Calculated properties

[hybrid DFT (HSE06)] BaMg2Sb2 (P-3m1): volume per atom = 32.4 A^3/atom [experiment: volume 31.92 Å³/atom (diffraction)]
[r2SCAN+rVV10] MgSiH2F8 (P-1): E_f = -2.96 eV per atom
[r2SCAN+U+rVV10] MnFeCl6 (P31): max. atomic moment = 3.96 μB, saturation magnetisation μ_0M_s = 0.07 T, energy gain of the FM state over the most stable alternative spin configuration = -78 meV per magnetic atom
[r2SCAN+U] Sr2SnWO6 (P21/c): theoretical density = 6.51 g/cm³, energy above the convex hull of competing phases = 166 meV per atom
[DFT (r2SCAN)] LaNiC2 (Cc): E_f = -0.33 eV per atom
[r2SCAN+U] Mn2VSbO6 (R-3): E_f = -1.96 eV per atom
[r2SCAN+rVV10] CaNi2Si2 (I4/mmm): E_f = -0.66 eV per atom
[DFT (r2SCAN)] CaTe (F-43m): theoretical density = 3.14 g/cm³, cohesive energy of the solid = 3.82 eV per atom [experiment: CaTe (B1, Fm-3m): density 4.33 g/cm³; CaTe (Fm-3m): cohesive energy 662 kJ/mol (heats of formation)]
[r2SCAN+U fit to orders] CrTi2O6 (C2/m), transition: Curie: Curie-Weiss temperature from energy mapping = 177 K, width of the magnon spectrum from mapping the energies of magnetic orders onto a spin model = 90 meV, spin-wave stiffness constant from a fit to the energies of magnetic configurations = 82 meV Å²
[r2SCAN+U] Ba4Co2Ga2O11 (R-3m): E_f = -2.21 eV per atom
[DFT (r2SCAN)] Lu2YFe3Al3 (Imma): E_f = -0.30 eV per atom
[DFT (r2SCAN)] Li4NiFe3O8 (C2): E_f = -1.79 eV per atom
[DFT (r2SCAN)] Ca2FeTcO6 (P21/c): E_f = -2.36 eV per atom
[DFT (r2SCAN)] BaAlSnBi (I4/mmm): magnetization M = 0.00 μB/atom
[DFT (PBE)] BeB2C2 (P-4m2): bulk elastic modulus = 281 GPa
[DFT (r2SCAN)] BaMgBeP2 (P3m1): theoretical density = 3.45 g/cm³, energy above the convex hull of competing phases = 159 meV per atom, cohesive energy of the solid = 3.70 eV per atom
[r2SCANh] CsRu(PO4)2 (P-3): magnetization M = 0.00 μB/atom
[DFT (r2SCAN)] MnB4O6N (I-4m2): volume per atom = 8.0 A^3/atom
[optB86b-vdW] (H3O)Cl·H2O (Cm), non-spin-polarized: calculated band-gap energy = 4.72 eV
[DFT (r2SCAN)] CaPtIn (Pnma): calculated band-gap energy = 0.00 eV
[DFT (r2SCAN)] ZnB2O4 (R-3): magnetization M = 0.00 μB/atom
[GW (G₀W₀@r2SCAN)] BaTiO3 (C2): calculated band-gap energy = 3.92 eV [experiment: BaTiO3 (P4mm): band gap 3.3 eV (n-type)]
[r2SCAN+rVV10] NaMo3Te3 (P63/m): E_f = -0.49 eV per atom
[DFT (PBEsol)] ordered Ba0.5Sr0.5MoO3 (P4/mmm): volume per atom = 12.6 A^3/atom